Simulation summary

DFT (PBEsol) run on rutile TiO2 (remark: doubtful) finished: lowest zone-centre optic mode frequency (negative when imaginary) = 82.92 1/cm
DFT (PBE) run on hafnium zirconium nitride (HfZr5N6) in C2/m, #12 finished: mean density of states in a window of roughly ±0.4 eV centred on E_F = 0.331 states/eV per atom
DFT-LDA run on cubic SrTiO3 in Pm-3m, #221, +1.2% strain applied along the [111] axis (remark: without LO-TO splitting) finished: highest Γ-point phonon frequency = 560 1/cm; vs expt.: unstrained SrTiO3 (cubic perovskite, Pm-3m): highest zone-centre phonon = 546 cm⁻¹ (earlier experimental reports)
MACE-MPA-0 (machine-learned potential) run on Ag2Sb2S3Te3 in Cm, #8 (remark: doubtful: it relaxed to a cell whose proportions differ from the given one's by over 8%; without LO-TO splitting) finished: highest Γ-point phonon frequency = 330 1/cm
DFT (PBE) run on strontium ruthenium tin oxide (Sr2RuSnO6) in I4/m, #87, +4.5% strain applied along the [110] axis finished: calculated band gap E_g = 0.00 eV
PET-OMat-S (machine-learned potential) run on fcc Fe (remark: not the ground state) finished: VRH shear modulus G = 99.41 GPa, Young's modulus (Voigt–Reuss–Hill average) = 227.2 GPa, stiffness matrix element C11 = 165.6 GPa, stiffness matrix element C12 = 76.27 GPa, stiffness matrix element C44 = 168.4 GPa, ν_H = 0.143; vs expt.: Young's modulus = 120 GPa (austenite (fcc), 1185 K, dynamic technique), C11 = 154 GPa (fcc, 1428 K), C12 = 122 GPa (fcc, 1428 K), C44 = 77 GPa (γ (fcc), single crystal, 1428 K, adiabatic, approximate); Fe (Im-3m): shear modulus = 81 GPa (298 K); Fe (α, Im-3m): Poisson's ratio = 0.28 (293 K)
PW91 run on cobalt palladium boride (CoPdB) in Ima2, #46 finished: net spin moment = 0.25 μB/atom
PET-OMAD-S+D3(BJ) (machine-learned potential) run on ordered Mg0.5Zn0.5Se in P3m1, #156, under biaxial strain of +1.6% in the (0001) plane (remark: without LO-TO splitting) finished: highest Γ-point phonon frequency = 298 1/cm
DFT (r2SCAN) run on intermetallic CaZn2 in P6/mmm, #191, under biaxial strain of +2% in the (0001) plane finished: mean density of states in a window of roughly ±0.2 eV centred on E_F = 0.605 states/eV per atom, mean Fermi speed = 5.926 10⁵ m/s, mean biaxial stress (tension positive) = 1.196 GPa
DFT (PBEsol) run on tantalum sulfide (Ta2S5) in Cmmm, #65 finished: mean density of states in a window of roughly ±0.2 eV centred on E_F = 0.532 states/eV per atom, VRH shear modulus G = 37.12 GPa, Young's modulus (Voigt–Reuss–Hill average) = 96.65 GPa
HSE06@PBE run on Ge2SbAsTe5 in P3m1, #156, under biaxial strain of -1.5% in the (0001) plane finished: calculated minimum direct band gap = 0.422 eV
PBE+D3(BJ) run on bayerite H3AlO3 in P21/c, -3% biaxial strain in the (100) plane, other dimensions held finished: m_e* = 0.44 m_0
MEAM (force field) run on aluminum nitride (AlN), -0.8% strain applied along the [0001] axis (remark: without LO-TO splitting) finished: highest Γ-point phonon frequency = 803 1/cm; vs expt.: AlN (F-43m): highest zone-centre phonon = 646 cm⁻¹ (film, infrared spectroscopic ellipsometry)
MACE-MPA-0 (machine-learned potential) run on In3Ga2P4As in R3m, #160, under 2 GPa finished: cell volume per atom = 24.3 Å3/atom
PBE+D3(BJ) run on 2H-PbI2, under biaxial strain of -0.75% in the (0001) plane finished: lattice strain perpendicular to the (0001) planes = 0.751 %
GFN1-xTB (tight binding) run on CGe2Si2 in R3m, #160, under 1 GPa finished: cell volume per atom = 18.0 Å3/atom
PBE+U run on sodium lithium cobalt oxide (Na4Li2Co3O6) in C2/c, #15 finished: cell volume per atom = 12.6 Å3/atom
RPBE run on Ru3PtNi3Ge4 in P3m1 finished: mean density of states in a window of roughly ±0.4 eV centred on E_F = 0.716 states/eV per atom
Stillinger-Weber (force field) run on Hg4SSe2Te in P3m1 (remark: without LO-TO splitting) finished: highest Γ-point phonon frequency = 330 1/cm
DFT (PBEsol) run on FeBr2, sheet, +1% biaxial strain in its plane finished: average nearest-neighbor distance ⟨d_NN⟩ = 2.580 Å, thickness d from the bottommost to the topmost atom = 2.961 Å, shortest center-to-vertex distance in the Fe coordination polyhedron = 2.580 Å, largest Fe–ligand distance in the first coordination shell = 2.580 Å
DFT (PBE) run on Ti3NbAl2C2 in P-3m1, P-3m1 order with 0% unlike pairs (remark: doubtful: it includes the strain energy of another functional's geometry) finished: formation energy per atom = -0.68 eV atom⁻¹
DFT (PBEsol) run on CoGe3 in P42/mnm finished: calculated band gap E_g = 0.00 eV
PET-MAD-S 1.6 (machine-learned potential) run on intermetallic CaZn4Cu in Cmmm, #65, under biaxial strain of +1.5% in the (001) plane finished: strain energy per atom = 2.811 meV per atom, mean biaxial stress (tension positive) = 1.737 GPa
MACE-MPA-0 (machine-learned potential) run on ordered Mg0.5Zn0.5O in R-3m, #166 finished: total energy with respect to the Amm2 structure = 3.74 meV per atom